First-principles data

formula; space group; system; theory; remark; result; measured
LaYTi2O6; No. 123; -; r2SCAN+rVV10; -; density of states within about 0.2 eV of the Fermi level 0.396 states/eV per atom; -
TaNbC; P3m1; -; r²SCAN; -; density of states within about 0.2 eV of the Fermi level 0.252 states/eV per atom; -
Co3Au3Sn2; No. 160; -; RPBE; -; "density of states within about 0.2 eV of the Fermi level 0.761 states/eV per atom; spin polarisation near the Fermi level -49.53 %; largest spin moment on one atom 1.635 μB"; -
MoGeSi; No. 63; +2% biaxial strain in the (010) plane, other dimensions held; r2SCAN+rVV10; doubtful; density of states within about 0.2 eV of the Fermi level 0.095 states/eV per atom; -
MoCu; P4/nmm; -; GGA-PBEsol; -; "density of states within about 0.2 eV of the Fermi level 0.611 states/eV per atom; mean Fermi velocity 4.149 10⁵ m/s"; -
NbZrCN; R3m; at 5 GPa; LAK; -; "density of states within about 0.2 eV of the Fermi level 0.315 states/eV per atom; mean Fermi velocity 6.878 10⁵ m/s"; -
SbFeNAs; R3m; -; DFT-LDA; doubtful; "density of states within about 0.2 eV of the Fermi level 0.566 states/eV per atom; mean Fermi velocity 5.876 10⁵ m/s"; -
TaMoN2; No. 164; +1.6% biaxial strain in the (10-10) plane, other dimensions held; GGA-PBEsol; -; "density of states within about 0.2 eV of the Fermi level 0.407 states/eV per atom; mean Fermi velocity 5.980 10⁵ m/s; energy relative to the unstrained cell 13.54 meV/atom; mean in-plane stress, positive in tension 13.58 GPa"; -
Ta3PtSi4; No. 6; -1% biaxial strain in the (001) plane; GGA-PBEsol; -; "density of states within about 0.2 eV of the Fermi level 0.494 states/eV per atom; energy relative to the unstrained cell 1.411 meV/atom; mean in-plane stress, positive in tension -1.495 GPa"; -
TiC; No. 225; on the lattice of VC; GGA-PBE; -; "density of states within about 0.2 eV of the Fermi level 0.137 states/eV per atom; shear modulus (Hill average) 237.0 GPa; Young's modulus (Hill average) 593.4 GPa; elastic constant C11 837.1 GPa; elastic constant C12 179.0 GPa; elastic constant C44 189.8 GPa"; "unstrained TiC (Fm-3m): shear modulus = 188.51 GPa, C11 = 513 GPa (single crystal, 298 K), C12 = 113 GPa; unstrained TiC (NaCl type, Fm-3m): Young's modulus = 451 GPa (298 K); unstrained TiC (halite, Fm-3m): C44 = 178 GPa (single crystal)"
CaZn2Ga2; P4/nmm; -; PW91; -; density of states within about 0.2 eV of the Fermi level 0.330 states/eV per atom; -
VSnSe2S2; P3m1; -; PBE+D3(BJ); -; "density of states within about 0.2 eV of the Fermi level 0.392 states/eV per atom; spin polarisation near the Fermi level 75.03 %; largest spin moment on one atom 1.168 μB"; -
ordered InP0.5Sb0.5; No. 160; -; r²SCAN; doubtful; density of states within about 0.2 eV of the Fermi level 0.023 states/eV per atom; -
MoReTe4; No. 187; at 4 GPa; DFT-LDA; -; density of states within about 0.2 eV of the Fermi level 0.573 states/eV per atom; -
Ti3MoSi3Ge; No. 6; -; r²SCAN; -; density of states within about 0.2 eV of the Fermi level 0.504 states/eV per atom; -
CoAuInBi; No. 31; +3% shear strain between [001] and [010]; GGA-PBEsol; -; "density of states within about 0.2 eV of the Fermi level 0.612 states/eV per atom; energy relative to the unstrained cell 1.776 meV/atom; shear stress 0.971 GPa"; -
Ba2FeMoO6; No. 123; -; GGA-PBE; -; "density of states within about 0.2 eV of the Fermi level 0.278 states/eV per atom; spin polarisation near the Fermi level -34.34 %; largest spin moment on one atom 3.355 μB"; Ba2FeMoO6 (Fm-3m): ordered moment = 4.1 μB (for Fe, 10 K, neutron powder diffraction)
IrWO5; Amm2; -; GGA-PBEsol; -; density of states within about 0.2 eV of the Fermi level 0.236 states/eV per atom; -
VSnSe4; -; atomically thin sheet; optB86b-vdW; -; "density of states within about 0.2 eV of the Fermi level 0.504 states/eV per atom; spin polarisation near the Fermi level 59.11 %; largest spin moment on one atom 0.950 μB"; -
HFeS2; No. 63; at 6 GPa; DFT-LDA; doubtful; density of states within about 0.2 eV of the Fermi level 0.713 states/eV per atom; -
MnFe2Ni3; No. 10; +3% biaxial strain in the (001) plane; GGA-PBE; -; "density of states within about 0.2 eV of the Fermi level 0.707 states/eV per atom; spin polarisation near the Fermi level -41.83 %; largest spin moment on one atom 3.355 μB; energy relative to the unstrained cell 20.75 meV/atom; mean in-plane stress, positive in tension 8.793 GPa"; -
Hf3N2; No. 160; +1.6% biaxial strain in the (10-10) plane, other dimensions held; GGA-PBEsol; -; "density of states within about 0.2 eV of the Fermi level 0.582 states/eV per atom; energy relative to the unstrained cell 11.34 meV/atom; mean in-plane stress, positive in tension 7.979 GPa"; -
NbTiO4; No. 119; -; r²SCAN; -; "density of states within about 0.2 eV of the Fermi level 0.411 states/eV per atom; spin polarisation near the Fermi level 78.70 %; largest spin moment on one atom 0.404 μB"; -
Lu2AsBi; No. 166; on the lattice of Lu2PBi; GGA-PBEsol; -; "density of states within about 0.2 eV of the Fermi level 0.229 states/eV per atom; mean Fermi velocity 6.833 10⁵ m/s"; -
hcp Co; P63/mmc; started as hcp; RPBE; -; "density of states within about 0.2 eV of the Fermi level 0.861 states/eV per atom; spin polarisation near the Fermi level -65.84 %; largest spin moment on one atom 1.631 μB"; ordered moment = 1.71 μB (powder, for Co)
orthorhombic Cu2GeSe3; -; -; DFT-LDA; -; density of states within about 0.2 eV of the Fermi level 0.163 states/eV per atom; -
Ta2AsP; Imm2; +0.8% biaxial strain in the (100) plane; GGA-PBE; doubtful: the k-mesh, or the interpolation on it, may be too coarse; density of states within about 0.2 eV of the Fermi level 0.132 states/eV per atom; -
WSbCl; No. 187; -; WC; -; density of states within about 0.2 eV of the Fermi level 0.743 states/eV per atom; -
Hg3Sb; Pmm2; on the lattice of Ag3Sb; GGA-PBEsol; -; density of states within about 0.2 eV of the Fermi level 0.401 states/eV per atom; -
ordered ZrGe0.5Si1.5; No. 5; -; GGA-PBE; -; density of states within about 0.2 eV of the Fermi level 0.330 states/eV per atom; -
B1 ZrN; -; +3% uniaxial strain along [111]; WC; -; "density of states within about 0.2 eV of the Fermi level 0.327 states/eV per atom; mean Fermi velocity 9.949 10⁵ m/s"; -
Fe2CoNi; No. 166; -; GGA-PBEsol; -; "density of states within about 0.2 eV of the Fermi level 1.276 states/eV per atom; mean Fermi velocity 2.383 10⁵ m/s; largest spin moment on one atom 2.369 μB"; -